Calculations on In4SiGe3O14 (R-3m) with LDA yield a calculated bandgap energy of 0.94 eV.

Calculations on tetragonal HfZrO<sub>4</sub> (P-4m2) with GW (G0W0@PBE) yield a calculated bandgap energy of 5.92 eV.

Calculations on tetragonal perovskite PbTiO<sub>3</sub> (-0.8% biaxial strain in the (110) plane) with GW (G0W0@PBE) yield a calculated bandgap energy of 3.51 eV.

Calculations on tetragonal Li<sub>4</sub>BN<sub>2</sub>Cl (P4/mmm) with HSE06@PBE yield a calculated bandgap energy of 3.38 eV.

With r2SCAN+D3(BJ), we obtain for trigonal Al<sub>3</sub>PAs<sub>2</sub> (P3m1) a calculated bandgap energy of 1.74 eV.

Calculations on Sn3Si5 (P3m1) with PBE yield a calculated bandgap energy of 0.00 eV.

Calculations on monoclinic Ba<sub>3</sub>Cd<sub>2</sub>As<sub>4</sub> (C2/m) (-2.4% uniaxial strain along [010]) with PBE yield a calculated bandgap energy of 0.00 eV.

With LDA+U, we obtain for SrCaSn2O6 (P4/mmm) a calculated bandgap energy of 1.87 eV.

Calculations on orthorhombic ScB<sub>3</sub>N<sub>4</sub> (Imm2) (on the lattice of AlB3N4) with GFN1-xTB (tight binding) yield a calculated bandgap energy of 0.63 eV.

With HSE06@PBE, we obtain for trigonal CdZnSe<sub>2</sub> (P3m1) (-3% uniaxial strain along [1-100]) a calculated bandgap energy of 1.54 eV. In the lab, unstrained CdZnSe2 (alloy, F-43m) shows a band gap of 2.1 eV (experimental value quoted from Adachi's 2009 compilation).

With r2SCAN, we obtain for phase V Na<sub>2</sub>SO<sub>4</sub> a calculated bandgap energy of 5.67 eV.

With HSEsol, we obtain for tetragonal Sc<sub>2</sub>Ga<sub>2</sub>YN<sub>5</sub> (I-4m2) a calculated bandgap energy of 2.95 eV.

Calculations on PbSnSSe (P-6m2) (at 0.5 GPa) with MS2 yield a calculated bandgap energy of 0.36 eV.

Calculations on trigonal Sn<sub>2</sub>SSe<sub>2</sub>Te (P3m1) (at 4 GPa) with PBE+D3(BJ) yield a calculated bandgap energy of 0.00 eV.

Calculations on monoclinic TiSiO<sub>4</sub> (Cc) (on the lattice of GeSiO4) with HSE06 yield a calculated bandgap energy of 5.71 eV.

With LAK, we obtain for Mo2SSe2Te (P21/m) (-1.2% biaxial strain in the (001) plane) a calculated bandgap energy of 1.10 eV.

Calculations on marcasite-type RuAs<sub>2</sub> (Pnnm) with HSE06 yield a calculated bandgap energy of 1.08 eV. When it is measured, the optical gap is 0.8 eV (300 K, direct, approximate).

With PBEsol, we obtain for trigonal Sn<sub>2</sub>GeSe<sub>3</sub> (P-3m1) (+3% biaxial strain in the (10-10) plane, other dimensions held) a calculated bandgap energy of 0.00 eV.

With AM05, we obtain for SnSiO4 (Cmmm) a calculated bandgap energy of 1.60 eV.

Calculations on trigonal AuNi<sub>3</sub>In<sub>4</sub> (P3m1) (on the lattice of AuPd3In4) with PBEsol yield a calculated bandgap energy of 0.00 eV.

Calculations on cubic perovskite KGeI<sub>3</sub> with HSE06@PBE yield a calculated bandgap energy of 0.69 eV.

With HSE06@PBE, we obtain for monoclinic GaAl<sub>2</sub>N<sub>2</sub>P (P2<sub>1</sub>) a calculated bandgap energy of 3.60 eV.

With HSE06@PBE, we obtain for 2H-SiC (P63mc) (started as wurtzite) a calculated bandgap energy of 3.24 eV. Measurements on SiC (P63mc) find a band gap of 3.3 eV (2H, 298 K, indirect, approximate).

With HSE06@PBE, we obtain for Ta2O5 (Pmmn) a calculated bandgap energy of 4.09 eV. As measured, Ta2O5 (phase not stated) has a band gap of 4.0 eV.

Calculations on V2Ir3Cu3 (P-4m2) (at 20 GPa) with PBEsol yield a calculated bandgap energy of 0.00 eV.

Calculations on t-ZrO<sub>2</sub> with GW (G0W0@PBE) yield a calculated bandgap energy of 5.53 eV. In the lab, it shows a band gap of 5.8 eV (tetragonal).

With LDA (VWN), we obtain for orthorhombic Ti<sub>2</sub>MoVSi<sub>4</sub> (Pmm2) a calculated bandgap energy of 0.00 eV.

Calculations on trigonal GaAlN<sub>2</sub> (P3m1) with PBE yield a calculated bandgap energy of 2.82 eV.

With GW (G0W0@PBEsol), we obtain for hexagonal ScTlS<sub>2</sub> (P6<sub>3</sub>/mmc) (+2.4% biaxial strain in the (10-10) plane) a calculated bandgap energy of 1.47 eV. In experiments on unstrained ScTlS2 (P63/mmc), the band gap is 1.51 eV (optical).

Calculations on cubic SrTl (Pm-3m) with PBE yield a calculated bandgap energy of 0.00 eV.

With r2SCAN, we obtain for CdZnTe2 (P63mc) a calculated bandgap energy of 1.12 eV.

Calculations on tetragonal Nb<sub>5</sub>Ge<sub>3</sub> with PBEsol yield a calculated bandgap energy of 0.00 eV. In experiments on it, the band gap is 0 eV (a metal, no gap).